First-principles data

Li2Ge2O5 in Ccc2 by r²SCAN -> energy of formation -2.00 eV/atom
rutile TiO2 by r²SCAN -> electronic permittivity 7.00, lowest optical vibration at Γ 75 cm⁻¹, highest vibration at Γ, with the longitudinal shift 811 cm⁻¹; vs experiment: electronic permittivity = 7 (rutile, single crystal, direction not clearly stated)
Na2CsAsS4 in I-42m, tetragonal by G0W0@r2SCAN -> least direct gap by G0W0 from r2SCAN 4.35 eV, excess of the least direct gap over the band gap by G0W0 from r2SCAN 0.00 eV
Sc3OsC4 in Immm by r²SCAN -> volume 11.5 Å³/atom; vs experiment: volume = 11.51 Å³/atom (293 K, diffraction)
Tl3OCl in P63/mmc by HSE06 -> volume 27.3 Å³/atom
Mg(BF4)F in C2/c by r2SCAN+rVV10 -> volume 11.2 Å³/atom
Cs3Te2Cl2 in I4/mmm, tetragonal by r2SCAN+rVV10 -> energy of formation -1.63 eV/atom
IrF3 in R-3c, rhombohedral by r²SCAN -> volume 12.2 Å³/atom; vs experiment: volume = 12.13 Å³/atom (diffraction)